First-principles data

formula & space group & theory & volume per atom [Å3/atom] & experimental value \\
\hline
Co3In & P21/m & r2SCAN & 14 & - \\
InMg$_3$N$_3$ & No. 10 & r2SCAN & 13 & - \\
In$_4$Si & No. 164 & r2SCAN & 26 & - \\
Ca$_4$O$_7$V$_3$ & No. 71 & r2SCAN+U & 13 & - \\
Fe6Ge2B & P-62m & r2SCAN & 11 & - \\
Cu$_2$GeO$_5$ & No. 1 & r2SCAN & 13 & - \\
In$_2$Mg$_4$O$_8$ & No. 14 & r2SCAN & 11 & - \\
beta-MnO$_2$ & - & HSE06 & 9 & volume 9.25 Å³/atom (diffraction) \\